SevenNet-0 (machine-learned potential) predicts that Ir3RuS8 (R-3) (remark: without LO-TO splitting) has a highest-frequency Γ mode without LO–TO splitting of 303 cm^-1.
As measured, Ba2MnMoO6 (Fm-3m) has an ordered moment of 4.04 μB (cubic rock-salt-ordered double perovskite, powder, for Mn, neutron diffraction). MS0 gives Ba<sub>2</sub>MnMoO<sub>6</sub> (Fm-3m, No. 225) (remark: doubtful) a maximum local spin moment of 2.241 Bohr magnetons.
PET-OMAD-S (machine-learned potential) gives NbW<sub>2</sub>Ge<sub>2</sub>Si<sub>4</sub> (Fmm2, No. 42) a Voigt–Reuss–Hill shear modulus of 140.7 GPa, a Young's modulus (Voigt–Reuss–Hill average) of 337.6 GPa, a Poisson's ratio (Hill) of 0.200, a v<sub>L</sub> (polycrystal) of 6.343 km/s, a polycrystalline transverse sound velocity of 3.886 km/s and a Debye temperature from elastic wave velocities of 527.2 K.
MACE-MPA-0 (machine-learned potential) predicts that Sc<sub>4</sub>IrCu<sub>3</sub> (P4/mmm, No. 123) has a formation enthalpy of -0.47 eV atom⁻¹.